Computed values

Calculations on a slab model of the (11-20) surface of sodium yttrium tetrafluoride (about 8 Å thick ({110} on the underlying cubic axes), with Sc for the outermost Y) with PBE yield a valence band maximum below the vacuum level of 8.13 eV.

Calculations on a (110) film of LiSi2N3 (about 9 Å thick (on the ordered crystal's own axes)) with WC yield a valence band maximum below the vacuum level of 5.54 eV.

With HSEsol, we obtain for a slab model of the (11-20) surface of lanthanum copper oxide LaCuO2 (about 8 Å thick, with In for the outermost La) a valence band maximum below the vacuum level of 6.15 eV.

Calculations on the (010) surface of monoclinic ZrO2 (space group P21/c) (7.8 Å film) with vdW-DF-cx yield a valence band maximum below the vacuum level of 3.56 eV.

With r²SCAN, we obtain for zinc-blende magnesium monoxide(110) surface (6.5 Å film) a valence band maximum below the vacuum level of 5.80 eV. When MgO (Fm-3m) is measured, the ionisation energy is 6.7 eV (MIES).

Calculations on PtPdSe2S2(001) surface (space group P2_1/c, No. 14) (5.6 Å film) with PBE yield a valence band maximum below the vacuum level of 5.17 eV.

Calculations on the (11-20) surface of wurtzite InP (space group P63mc) (8.4 Å film) with PBEsol yield a valence band maximum below the vacuum level of 5.40 eV. Measurements on InP (phase not stated) find an ionisation energy of 5.69 eV (photothreshold).

With HSE06@PBE, we obtain for GaBO2S(010) surface (space group Ima2, No. 46) (13.5 Å film) a valence band maximum below the vacuum level of 7.01 eV.

Calculations on Al3PAsSb(11-20) surface (space group P3m1, No. 156) (8.2 Å film) with HSE06+D3(BJ) yield a valence band maximum below the vacuum level of 5.57 eV.

With PBE+D3, we obtain for the (111) surface of Cu2O (space group Pn-3m) (7.3 Å film) a valence band maximum below the vacuum level of 4.93 eV. Experiment gives it an ionisation energy of 5.62 eV (cuprite, simple cubic, (111) face, 300 K, photoemission with 6 eV laser light).

Calculations on the (001) surface of YN (space group Fm-3m) (9.6 Å film) with LDA yield a valence band maximum below the vacuum level of 3.44 eV.

Calculations on yttrium orthoniobate(001) surface (space group P2/c, No. 13) (5.3 Å film) with PBEsol yield a valence band maximum below the vacuum level of 7.27 eV.